Formula  Symmetry  System  Functional  Result  experiment
CrMoSb$_4$  P2/m  -  DFT (PBEsol)  density 7.820 g/cm³; mean distance to the nearest neighbour 2.685 Å; lattice constant a 6.074 Å; lattice constant b 3.219 Å; lattice constant c 6.897 Å; β of the conventional cell 90.29 °  -
Al$_4$Cu  Ccce  -  DFT (PBEsol)  density 3.445 g/cm³; mean distance to the nearest neighbour 2.442 Å; lattice constant a 5.522 Å; lattice constant b 10.86 Å; lattice constant c 5.516 Å; mean distance from the Cu site to its 8 nearest neighbours 2.464 Å  -
Hf$_2$ScKO$_6$  Amm2  -  DFT (PBEsol)  density 6.493 g/cm³; mean distance to the nearest neighbour 2.088 Å; lattice constant a 8.170 Å; lattice constant b 5.663 Å; lattice constant c 5.936 Å; mean distance from the Sc site to its 11 nearest neighbours 2.692 Å  -
Zn$_3$Co$_3$As$_2$  Pmm2  -  DFT (PBEsol)  density 8.023 g/cm³; mean distance to the nearest neighbour 2.328 Å; lattice constant a 3.785 Å; lattice constant b 6.494 Å; lattice constant c 4.402 Å; mean distance from the Co site to its 12 nearest neighbours 2.675 Å  -
PtSSe  P-3m1  P-3m1 order with 25% unlike pairs  PBE+D3(BJ)  density 9.137 g/cm³; mean distance to the nearest neighbour 2.451 Å  -
ZnCdBeS$_3$  P3m1  -  DFT (PBE)  density 3.912 g/cm³; mean distance to the nearest neighbour 2.263 Å; lattice constant a 3.810 Å; lattice constant c 9.555 Å; mean distance from the Be site to its 4 nearest neighbours 2.233 Å  -
Pt$_4$S$_3$Se$_4$Te  Cm  -  r2SCAN+D3(BJ)  density 8.795 g/cm³; mean distance to the nearest neighbour 2.401 Å; lattice constant a 26.43 Å; lattice constant b 3.632 Å; lattice constant c 5.205 Å; β of the conventional cell 93.83 °  -
Mo$_2$WN$_3$  P-6m2  -  DFT (PBEsol)  density 11.73 g/cm³; mean distance to the nearest neighbour 2.158 Å; lattice constant a 2.829 Å; lattice constant c 17.06 Å; mean distance from the W site to its 6 nearest neighbours 2.168 Å  -
Na$_6$CSe  R-3m  -  DFT (PBEsol)  density 1.772 g/cm³; mean distance to the nearest neighbour 2.649 Å; lattice constant a 4.686 Å; lattice constant c 33.84 Å; mean distance from the Se site to its 8 nearest neighbours 3.218 Å  -
Cu$_3$LiSi$_2$  P-3m1  -  DFT (PBE)  density 4.762 g/cm³; mean distance to the nearest neighbour 2.436 Å; lattice constant a 3.741 Å; lattice constant c 14.60 Å; mean distance from the Si site to its 6 nearest neighbours 2.470 Å  -
VW$_3$S$_4$Te$_4$  Pm  -  r2SCAN+D3(BJ)  density 7.795 g/cm³; mean distance to the nearest neighbour 2.502 Å; lattice constant a 6.083 Å; lattice constant b 3.274 Å; lattice constant c 13.28 Å; β of the conventional cell 90.30 °  -
Bi$_2$GdO$_4$Br  P4/mmm  -  DFT (PBE)  density 8.192 g/cm³; mean distance to the nearest neighbour 2.440 Å; lattice constant a 3.940 Å; lattice constant c 9.390 Å; mean distance from the Gd site to its 8 nearest neighbours 2.427 Å  a = 3.896, c = 9.172 Å (diffraction)